DFT results

According to GGA-PBE, KNi2PBr (I4mm) has a calculated band-gap energy of 0.0 eV.
At the revPBE level, KNbO3 (Amm2) shows a calculated band-gap energy of 2.0 eV.
At the GGA-PBE level, In2Al2N3P (Pmm2, no. 25) (on the lattice of Ga2Al2N3P) shows a calculated band-gap energy of 0.0 eV.
At the GGA-PBEsol level, TaNb2C3 (R32) (-1.5% uniaxial strain along [0001]) shows a calculated band-gap energy of 0.0 eV.
When Ag2CO3 (monoclinic, P21/m) is measured, the band gap is 2.5 eV. At the HSE06@PBE level, silver carbonate (C2/m, no. 12) shows a calculated band-gap energy of 1.9 eV.
According to GGA-PBE, Al2SbCl (P-6m2, no. 187) (on the lattice of Tl2SbCl) has a calculated band-gap energy of 0.0 eV.
In the lab, PtSn4 (Ccce) shows a band gap of 0 eV (orthorhombic PtSn4 type, metallic, no gap). At the revPBE level, PtSn4 (Ccce, no. 68) shows a calculated band-gap energy of 0.0 eV.
As measured, CdCr2S4 (Fd-3m) has an optical gap of 1.57 eV (spinel, absorption edge). At the HSE level, spinel cadmium chromium sulfide shows a calculated band-gap energy of 2.0 eV.
According to GGA-PBE, Cd2SSe (R3m) has a calculated band-gap energy of 0.6 eV.
At the GGA-PBE level, Sc4AlN5 (R-3m) (-1% uniaxial strain along [11-20]) shows a calculated band-gap energy of 0.2 eV.
At the GGA-PBEsol level, NaLaHf2O6 (Amm2, no. 38) (on the lattice of NaLaPb2O6) shows a calculated band-gap energy of 3.6 eV.
At the GGA-PBE level, Ca2SnZrO6 (Fm-3m, no. 225) (at 15 GPa) shows a calculated band-gap energy of 4.4 eV.
According to TPSS, GeTiO3 (P4mm, no. 99) has a calculated band-gap energy of 1.6 eV.
As measured, WSe2 (P63/mmc) has a band gap of 1.3 eV (2H, time-resolved ARPES). At the PBE+D3(BJ) level, 2H-WSe2 (P63/mmc) shows a calculated band-gap energy of 0.9 eV.
According to HSE06@PBE, Rb2Ge2Cl3I3 (Pmmm, no. 47) (on the lattice of Rb2Sn2Cl3I3) has a calculated band-gap energy of 1.4 eV.
Measurements on Al0.40Ga0.60As (alloy, F-43m) find a band gap of 1.92 eV (film, 296 K, band-edge photoluminescence peak energy, composition by AES). At the GGA-PBE level, Ga3Al2As5 (R3m, no. 160) shows a calculated band-gap energy of 0.6 eV.
In experiments on CsCl (Pm-3m), the band gap is 8.2 eV. At the MS2 level, cesium chloride (P63/mmc, no. 194) shows a calculated band-gap energy of 5.1 eV.
At the GGA-PBEsol level, TiRu3Al2 (P-3m1, no. 164) shows a calculated band-gap energy of 0.0 eV.
According to GGA-PBEsol, TiNbO4 (Cmmm) (-1.5% uniaxial strain along [100]) has a calculated band-gap energy of 0.0 eV.
Measurements on CuGaS2 (chalcopyrite, I-42d) find a band gap of 2.4 eV (direct). At the r2SCAN+rVV10 level, copper gallium sulfide (P4/mmm, no. 123) shows a calculated band-gap energy of 0.0 eV.
According to GGA-PBE, PtNiTe2 (P-3m1, no. 164) (-0.75% uniaxial strain along [1-100]) has a calculated band-gap energy of 0.0 eV.
According to GGA-PBEsol, SnGeO2 (Cmc21) has a calculated band-gap energy of 1.4 eV.
In experiments on unstrained MgSc2S4 (Fd-3m), the band gap is 3.0 eV (powder, 300 K, optical). According to GLLB-SC, magnesium scandium sulfide thiospinel (+3% biaxial strain in the (001) plane) has a calculated band-gap energy of 3.3 eV.
According to AM05, tungsten trisulfide (P4/nmm, no. 129) (remark: doubtful: it relaxed to a cell whose proportions differ from the given one's by over 8%) has a calculated band-gap energy of 0.0 eV.
At the LDA level, WMo3Se8 (Pmm2, no. 25) shows a calculated band-gap energy of 0.8 eV.
According to HSE, a sheet of TiPt2S2Se4 (+2% uniaxial strain along a shortest lattice vector) has a calculated band-gap energy of 1.5 eV.
At the GGA-PBE level, PbSiCTe (R3m, no. 160) shows a calculated band-gap energy of 0.2 eV.
Experimentally, BaTiO3 (perovskite) has a band gap of 3.2 eV (approximate, undoped). According to GGA-PBEsol, orthorhombic perovskite barium titanate (+1% biaxial strain in the (010) plane) has a calculated band-gap energy of 2.1 eV.
According to HSE06@PBE, BaSrZr2O6 (P4/mmm) (+1.5% biaxial strain in the (001) plane, other dimensions held) has a calculated band-gap energy of 5.0 eV.
According to HSE, SnC3O8 (C2, no. 5) (on the lattice of GeC3O8) has a calculated band-gap energy of 5.1 eV.
At the HSE06@PBE level, NaMgP (P63mc) (+2.25% biaxial strain in the (0001) plane) shows a calculated band-gap energy of 1.7 eV.
At the PBE+D3(BJ) level, W2MoReS8 (P3m1, no. 156) (+1.6% biaxial strain in the (11-20) plane) shows a calculated band-gap energy of 0.0 eV.